We ran DFT (r2SCAN) on intermetallic TaTcIrAl (P-43m) and found that its density of states within about 0.4 eV of the Fermi level is 0.210 states/eV per atom and its energy relative to the F-43m order is 40.23 meV/atom.
When 3R-TaSe2 (R3m) is calculated with rVV10, the volume is 22.9 Å³/atom. Measurements on TaSe2 (P63/mmc) find a volume of 21.67 Å³/atom (diffraction).